compound & symmetry & case & theory & remark & result & expt. \\
\hline
Si$_{8}$C$_{3}$Ge$_{5}$ & Cm & under biaxial strain of +2.4% in the (001) plane & GFN1-xTB (tight binding) & - & density of states within about 0.4 eV of the Fermi level 0.167 states/eV per atom; energy relative to the unstrained cell 12.57 meV/atom; mean in-plane stress, positive in tension 4.400 GPa & - \\
LaAgZn & P$\bar{6}$m2 & - & vdW-DF & - & formation energy -0.36 eV per atom & - \\
ordered Sn$_{0.25}$Ge$_{0.375}$Si$_{0.375}$ & Cm & - & PET-OMat-S (machine-learned potential) & - & formation energy 0.12 eV per atom & - \\
Pb2MnS3 & C2/m & +1.6% biaxial strain in the (100) plane & DFT-PBE & - & calculated band gap 0.00 eV & - \\
YNbN2S & P-6m2 & - & PBE0@PBE & - & calculated smallest direct gap 2.120 eV & - \\
HfTiSi2 & Cmmm & - & DFT (LDA) & doubtful & density of states within about 0.2 eV of the Fermi level 0.466 states/eV per atom & - \\
Sn$_{2}$SiGeO$_{8}$ & Immm & under biaxial strain of +2% in the (001) plane & PBE0@PBE & - & calculated smallest direct gap 3.044 eV & - \\
LiH$_{4}$CoO$_{4}$ & P$\bar{1}$ & - & optB86b-vdW & doubtful & electron effective mass 1.88 electron masses & - \\
Pb2STe & C2/m & +3% uniaxial strain along [001], other dimensions held & DFT-PBEsol & - & mean distance to the nearest neighbour 3.019 Å; shortest distance from S to its first shell of neighbours 2.940 Å; longest distance from S to its first shell of neighbours 3.129 Å & - \\
CsWN$_{2}$F & P4/mmm & - & PET-MAD-S 1.6 (machine-learned potential) & - & lowest optical phonon at the zone centre (negative if imaginary) -604.8 cm⁻¹ & - \\
ordered Hf$_{0.5}$Zr$_{0.5}$O$_{2}$ & Pc & - & DFT-PBEsol & - & volume 11.1 Å³ per atom & - \\
sidorenkite (Na$_{3}$MnCPO$_{7}$) & - & +1% strain applied along the [001] axis & DFT-PBEsol & - & magnetic moment 0.38 μB per atom & - \\
LuAlO$_{3}$ & R32 & fixed ScAlO$_{3}$ cell & optB86b-vdW & - & hole mass (harmonic mean over directions) 1.665 m_e & - \\
ordered Sn$_{0.5}$Ge$_{0.5}$Se$_{2}$ & - & isolated sheet & DFT (LDA) & - & electron affinity 5.91 eV & - \\
PbZnSiS$_{4}$ & R3m & under biaxial strain of -0.5% in the (0001) plane & PBE+D3(BJ) & - & volume 22.0 Å³ per atom & - \\
tetragonal AgI & P4/nmm & +3% biaxial strain in the (001) plane, other dimensions held & r²SCAN0 & - & calculated band gap 3.34 eV & unstrained AgI (phase not stated): band gap = 2.8 eV (298 K) \\
YSc2AlN4 & P2/m & - & DFT-PBE & - & electron effective mass 0.21 electron masses & - \\
InAl$_{5}$P$_{6}$ & Pmm2 & - & DFT-r2SCAN & - & static dielectric constant 10.0 & - \\
nickeline (NiAs) & P63/mmc & - & r²SCAN+rVV10 & - & density of states within about 0.2 eV of the Fermi level 0.485 states/eV per atom; mean Fermi velocity 6.046 10⁵ m/s & - \\
Cr$_{2}$I$_{2}$ClBr$_{3}$ & - & isolated sheet, +0.5% in-plane biaxial strain & SCAN & doubtful & electron affinity 4.79 eV & - \\
TiPt$_{3}$SSe$_{7}$ & P3m1 & under biaxial strain of -1.2% in the (11$\bar{2}$0) plane & PBE+D3(BJ) & - & density of states within about 0.4 eV of the Fermi level 0.297 states/eV per atom; spin polarisation near the Fermi level 11.22 %; largest spin moment on one atom 0.136 μB; energy relative to the unstrained cell 2.202 meV/atom; mean in-plane stress, positive in tension -1.485 GPa & - \\
La3PbN & No. 221 & at 1 GPa & PBE+D3 & - & volume 25.9 Å³ per atom & - \\
NaY$_{3}$S$_{3}$TeSe & P$\bar{6}$ & - & PET-OMAD-S (machine-learned potential) & - & formation energy -1.35 eV per atom & - \\
FePtB$_{2}$ & I$\bar{4}$m2 & - & DFT-PBEsol & - & density 12.33 g/cm³; mean distance to the nearest neighbour 2.005 Å; lattice constant a 3.121 Å; lattice constant c 15.07 Å; mean distance from the Pt site to its 7 nearest neighbours 2.334 Å & - \\
K2AgSbS4 & Fddd & - & r²SCAN+rVV10 & - & hole mass (harmonic mean over directions) 1.558 m_e & - \\
Sr$_{5}$Cr$_{2}$C$_{6}$ & R$\bar{3}$m & - & DFT-PBE & - & volume 20.3 Å³ per atom & - \\
Sr$_{2}$HfTaO$_{6}$ & I4/m & - & MACE-MPA-0 (machine-learned potential) & - & formation energy -3.27 eV per atom & - \\
GaInO$_{3}$ & C2/m & 6 GPa & HSE06@PBE & - & calculated smallest direct gap 3.232 eV & GaInO3 (β-Ga2O3 type, C2/m) at ambient pressure: band gap = 3.3 eV (approximate) \\
Co$_{2}$InSn & P2$_{1}$ & 4 GPa & DFT-PBE & - & density of states within about 0.2 eV of the Fermi level 0.707 states/eV per atom; spin polarisation near the Fermi level -58.57 %; largest spin moment on one atom 0.694 μB & - \\
CdCrSe$_{2}$ & R3m & under uniaxial strain of +2% in the [11$\bar{2}$0] direction, other dimensions fixed & SevenNet-0 (machine-learned potential) & - & energy relative to the unstrained cell 1.745 meV/atom; uniaxial stress, positive in tension 1.022 GPa & - \\
ordered Ga$_{0.25}$Al$_{0.75}$N & Pmm2 & - & GW (G0W0@PBEsol) & - & calculated smallest direct gap 4.683 eV & Ga0.25Al0.75N (alloy, wurtzite, P63mc): band gap = 5.25 eV (film, 300 K, deep-UV photoluminescence) \\
ordered Ge$_{0.5}$Si$_{0.5}$O$_{2}$ & C222$_{1}$ & - & DFT-PBEsol & - & electron effective mass 0.52 electron masses & - \\